- Co5Cu4 [I4/mmm]: PET-OMat-S (machine-learned potential) Hill-averaged shear modulus G_H 70.85 GPa, Young's modulus (Voigt–Reuss–Hill average) 187.2 GPa, single-crystal elastic constant C11 302.2 GPa, single-crystal elastic constant C12 75.42 GPa, single-crystal elastic constant C13 146.5 GPa, single-crystal elastic constant C33 228.0 GPa
- CrPd4Au3 [I4/mmm]: TM cell volume per atom 15 Å^3/atom
- Sc3SnO2 [P63/mmc], +0.75% shear strain between [0001] and [1-100]: r²SCAN electronic DOS in a window of about ±0.4 eV centered on the Fermi energy 0.460 states/eV per atom, elastic strain energy 0.217 meV/atom, shear component of the stress tensor 0.638 GPa
- Sc4SbTe4 [C2/m], -1% uniaxial strain along [001]: HSE theoretical VBM–CBM gap 0.0 eV
- BaTiSn2O6 [P4mm]: GGA-PBEsol (remark: doubtful) hole conductivity effective mass (directional harmonic mean) 0.815 m₀
- Ru2PtNiN [P4/mmm], at 10 GPa: HSE bulk modulus B_0 343 GPa
- YAgCuSn [F-43m]: r²SCAN cell volume per atom 20 Å^3/atom
- NbSn2S3Te2Se [Cm]: DFT-LDA (remark: doubtful) electronic DOS in a window of about ±0.2 eV centered on the Fermi energy 0.366 states/eV per atom
- Na2CuTlF6 [Fm-3m]: r²SCAN mass density 4.585 g/cm3, average nearest-neighbor distance 2.225 Å, cell length a 8.526 Å, mean Na-site bond distance (CN = 12) 3.018 Å
- Ba2Cu2MnO2Se2 [I4/mmm]: SevenNet-l3i5 (machine-learned potential) (remark: without LO-TO splitting) highest-frequency Γ mode without LO–TO splitting 368 cm⁻¹
- rocksaline MgMoN2: optB88-vdW theoretical VBM–CBM gap 0.8 eV
- TaNbPtS6 [Cm]: rev-vdW-DF2 electronic DOS in a window of about ±0.2 eV centered on the Fermi energy 0.440 states/eV per atom
- HfV6P4 [P-6m2]: vdW-DF3-opt1 cell volume per atom 13 Å^3/atom
- ordered Hg0.2Cd0.8Te [R3m]: Stillinger-Weber (force field) single-crystal elastic constant C44 16.98 GPa, Poisson's ratio (Voigt–Reuss–Hill average) 0.308, polycrystalline P-wave velocity 3.272 km s⁻¹, transverse wave speed c_T in a polycrystalline solid 1.724 km s⁻¹, elastic Debye temperature θ_D 177.2 K
- Ga2Al6N6AsP [Cm], +3% uniaxial strain along [100]: SOGGA elastic strain energy 8.502 meV/atom, uniaxial stress (+ tensile, − compressive) 7.164 GPa
- LuTaN2O [P21/c]: r²SCAN effective mass of electrons 0.76 m₀
- MnB4 [Immm], +1% biaxial strain in the (001) plane: GGA-PBEsol d_max from Mn to its first coordination shell 2.195 Å, out-of-plane strain normal to (001) -0.156 %
- YNiGe2 [Cmcm]: GGA-PBEsol cell volume per atom 17 Å^3/atom
- Hf4MgC2As [P-6m2], +1.6% uniaxial strain along [0001]: LAK electronic DOS in a window of about ±0.2 eV centered on the Fermi energy 0.474 states/eV per atom
- cubic double perovskite Ba2MgWO6: r²SCAN cell volume per atom 13 Å^3/atom [experimental value: volume = 13.35 Å³/atom (diffraction)]
- Ba2WInO6 [Fm-3m]: HLE17 (remark: doubtful: the average over energy may be far from the value at the Fermi level itself, and can even change the other way) electronic DOS in a window of about ±0.2 eV centered on the Fermi energy 0.894 states/eV per atom
- β-GaN, -1.6% uniaxial strain along [110]: GLLB-SC theoretical lowest direct bandgap 2.966 eV [experimental value: unstrained GaN (zincblende, F-43m): band gap = 3.3 eV (0 K, direct)]
- CrCo3 [P63/mmc]: GGA-PBEsol cell length a 4.885 Å, lattice constant c 3.894 Å, mass density 9.444 g/cm3, average nearest-neighbor distance 2.402 Å
- CsRbNbCl4Br2 [I-4m2], +1.5% uniaxial strain along [001]: r²SCAN electronic DOS in a window of about ±0.2 eV centered on the Fermi energy 1.210 states/eV per atom, elastic strain energy 0.192 meV/atom, uniaxial stress (+ tensile, − compressive) 0.197 GPa